Calculated properties

compound & symmetry & system & method & theoretical largest gap near EF [eV] & theoretical HOMO-LUMO gap [eV] & lab value \\
\hline
rhombohedral Al2O3 & R-3 & neutral interstitial oxygen, calculated in a cell of 40 atoms & PBEsol & 4.943 & 4.943 & undoped Al2O3 (R-3c): band gap = 8.8 eV \\
monoclinic ZrO2 & - & - & PBE0@PBE & 6.291 & 6.291 & band gap = 5.5 eV \\